Simulation summary

PBEsol run on Se5TaV (space group P2/m, no. 10) finished: density of states within about 0.4 eV of the Fermi level = 0.658 states/eV per atom, spin polarisation near the Fermi level = 6.36 %, largest spin moment on one atom = 0.738 μB
PBE run on Fe2PtPdNi8 (space group P2/m), +1% biaxial strain in the (001) plane finished: density of states within about 0.4 eV of the Fermi level = 1.105 states/eV per atom, spin polarisation near the Fermi level = -58.84 %, largest spin moment on one atom = 2.967 μB, energy relative to the unstrained cell = 2.252 meV/atom, mean in-plane stress, positive in tension = 3.206 GPa
PBEsol run on ferrosoferric oxide (space group Fd-3m, no. 227), +1.6% biaxial strain parallel to (110) (remark: not the ground state) finished: density of states within about 0.4 eV of the Fermi level = 0.882 states/eV per atom, spin polarisation near the Fermi level = -92.43 %, largest spin moment on one atom = 3.376 μB, energy relative to the unstrained cell = 3.261 meV/atom, mean in-plane stress, positive in tension = 3.732 GPa; vs experiment: unstrained Fe3O4 (Fd-3m): ordered moment = 4 μB (powder, for Fe, 298 K, A (tetrahedral) site, room temperature uncertain)
PW91 run on C5GeSi5Sn (space group P3m1, no. 156), +1% biaxial strain parallel to (0001) finished: density of states within about 0.4 eV of the Fermi level = 0.113 states/eV per atom
WC run on Al3As3Mn6Ta (space group P-6m2, no. 187) finished: density of states within about 0.4 eV of the Fermi level = 0.616 states/eV per atom, spin polarisation near the Fermi level = 3.61 %, largest spin moment on one atom = 2.069 μB
PBE+D3(BJ) run on ordered HfSe1.5Te0.5 (space group P-3m1, no. 164) (remark: doubtful) finished: density of states within about 0.4 eV of the Fermi level = 0.183 states/eV per atom
r2SCAN run on Ni2O4Zn (space group Imma, no. 74), -2.25% [100] uniaxial strain finished: density of states within about 0.4 eV of the Fermi level = 0.404 states/eV per atom, spin polarisation near the Fermi level = -10.93 %, largest spin moment on one atom = 1.241 μB
PBE run on AgAl9IrNi (space group P4mm, no. 99) (remark: doubtful) finished: density of states within about 0.4 eV of the Fermi level = 0.376 states/eV per atom
revTPSS run on IrO8TiW2 (space group Cmm2, no. 35) finished: density of states within about 0.4 eV of the Fermi level = 0.351 states/eV per atom
RPBE run on La3BiAl2O9 (space group P4/mmm) (remark: doubtful) finished: density of states within about 0.4 eV of the Fermi level = 0.296 states/eV per atom
PBEsol run on C3N3Nb2Ti4 (space group Pm, no. 6), +1.6% biaxial strain parallel to (001) finished: density of states within about 0.4 eV of the Fermi level = 0.339 states/eV per atom, energy relative to the unstrained cell = 8.333 meV/atom, mean in-plane stress, positive in tension = 8.367 GPa
WC run on C3NbTaV (space group P-3m1, no. 164), ordering with P-3m1 symmetry, 0% of pairs unlike finished: density of states within about 0.4 eV of the Fermi level = 0.443 states/eV per atom
r2SCAN run on Al10NbW (space group P312, no. 149), -3% [0001] uniaxial strain (remark: doubtful) finished: density of states within about 0.4 eV of the Fermi level = 0.273 states/eV per atom
PBE run on HfTiC2 (space group Cm) finished: density of states within about 0.4 eV of the Fermi level = 0.157 states/eV per atom
PBEsol run on Hf5GaSn3 (space group P63/mcm), -1.5% uniaxial strain along [1-100] finished: density of states within about 0.4 eV of the Fermi level = 0.550 states/eV per atom, energy relative to the unstrained cell = 3.027 meV/atom, uniaxial stress, positive in tension = -3.199 GPa
PBEsol run on Ge2HfNbO8 (space group Pmm2, no. 25) (remark: doubtful) finished: density of states within about 0.4 eV of the Fermi level = 0.201 states/eV per atom
PBEsol run on Pb3Si3V10 (space group P-62m, no. 189) finished: density of states within about 0.4 eV of the Fermi level = 0.870 states/eV per atom
LDA (VWN) run on Ti3V2Ge3 (space group P63/mcm), -1.6% uniaxial strain along [0001] finished: density of states within about 0.4 eV of the Fermi level = 0.748 states/eV per atom
r2SCAN run on thiospinel CuTi2S4 (space group Fd-3m), +2% biaxial strain in the (001) plane, other dimensions held (remark: doubtful) finished: density of states within about 0.4 eV of the Fermi level = 0.476 states/eV per atom
PBE run on Co6Ni5Ru3 (space group P3m1, no. 156) finished: density of states within about 0.4 eV of the Fermi level = 1.253 states/eV per atom, spin polarisation near the Fermi level = -25.40 %, largest spin moment on one atom = 1.732 μB
PBE run on delta-dinickel silicide finished: density of states within about 0.4 eV of the Fermi level = 0.418 states/eV per atom
PBE+D3 run on Sn4SSe5Te2 (space group P3m1), +1% biaxial strain in the (0001) plane finished: density of states within about 0.4 eV of the Fermi level = 0.277 states/eV per atom, mean in-plane stress, positive in tension = 0.807 GPa
PBE run on Al2C4Ta3Ti3 (space group P-3m1, no. 164), +1.6% (11-20) biaxial strain, out-of-plane dimension fixed finished: density of states within about 0.4 eV of the Fermi level = 0.304 states/eV per atom, energy relative to the unstrained cell = 8.342 meV/atom, mean in-plane stress, positive in tension = 6.760 GPa
PBE run on PtCu5Al6 (space group Pmmm) finished: density of states within about 0.4 eV of the Fermi level = 0.234 states/eV per atom
LDA run on Cu3S2Se (space group P-6m2, no. 187), -1.2% [0001] uniaxial strain finished: density of states within about 0.4 eV of the Fermi level = 0.312 states/eV per atom, energy relative to the unstrained cell = 1.265 meV/atom, uniaxial stress, positive in tension = -1.983 GPa
PBE run on Nb2O8SnZr (space group Pmm2, no. 25), same cell size and shape as SnZrTi2O8 (remark: doubtful) finished: density of states within about 0.4 eV of the Fermi level = 0.481 states/eV per atom
PBEsol run on Ti5MoC6 (space group C2/m) finished: density of states within about 0.4 eV of the Fermi level = 0.283 states/eV per atom
r2SCAN run on Bi5Ga6Sb (space group Cm, no. 8) (remark: doubtful) finished: density of states within about 0.4 eV of the Fermi level = 0.057 states/eV per atom
PBE run on Hf2NbO8W (space group Cm, no. 8) (remark: doubtful) finished: density of states within about 0.4 eV of the Fermi level = 0.220 states/eV per atom
WC run on CuMnSb (space group I-4m2, no. 119) finished: density of states within about 0.4 eV of the Fermi level = 0.335 states/eV per atom, largest spin moment on one atom = 4.119 μB; vs experiment: CuMnSb (F-43m): ordered moment = 3.4 μB (for Mn, 10 K, time-of-flight neutron powder diffraction refinement)
PBEsol run on HfZrNb2Si8 (space group Imm2) finished: density of states within about 0.4 eV of the Fermi level = 0.410 states/eV per atom
GFN1-xTB (tight binding) run on Mo3NbS5Se3 (space group P3m1) (remark: doubtful: it relaxed to a cell whose proportions differ from the given one's by over 8%) finished: density of states within about 0.4 eV of the Fermi level = 0.264 states/eV per atom, shear modulus (Hill average) = 20.58 GPa, Young's modulus (Hill average) = 54.45 GPa, elastic constant C11 = 131.8 GPa, elastic constant C12 = 36.41 GPa, elastic constant C13 = 12.05 GPa